DFT results

Formula  Space group  System  Functional  Cell volume per atom [Å^3/atom]  measured
Nb₄Hf  C2/m, #12  -  rev-vdW-DF2  18.7  -
Cu₄Ca₄SbAs₃  I4mm, #107  -  SevenNet-l3i5 (machine-learned potential)  20.6  -
InAlP2  P-4m2  -  HSE  23.0  -
Mo₃Ta₂Ti  Cmm2, #35  -  GGA-PBEsol  16.2  -
Cu2SnS3  Imm2  +2% biaxial strain in the (001) plane  GGA-PBEsol  19.8  unstrained Cu2SnS3 (Cc): volume 20.11 Å³/atom (diffraction)
GaIn₄As₄Sb  I4̄m2, #119  -  PET-OMAD-S (machine-learned potential)  28.3  -
SrAsH  P2₁/m, #11  -0.8% (010) biaxial strain  r²SCAN  22.1  -
ZnMgNi₃W  I4/mmm, #139  -  r2SCAN+rVV10  12.5  -